formula & space group & case & theory & calculated minimum direct band gap [eV] & lab value \\
\hline
sulvanite-type VCu$_{3}$Te$_{4}$ & - & - & HSE06 & 1.366 & - \\
cubic AlN & F$\bar{4}$3m, No. 216 & +1.2% shear, axes [001] and [110] & M08-SO & 8.453 & AlN (F-43m): smallest direct gap 5.93 eV (film, spectroscopic ellipsometry) \\
cubic ordered Mg$_{0.75}$Hg$_{0.25}$O & P$\bar{4}$3m, No. 215 & - & HSE06 & 2.536 & - \\
LiNbO2 & P63/mmc & -2% uniaxial strain along [11-20] & evGW@r2SCAN & 2.610 & - \\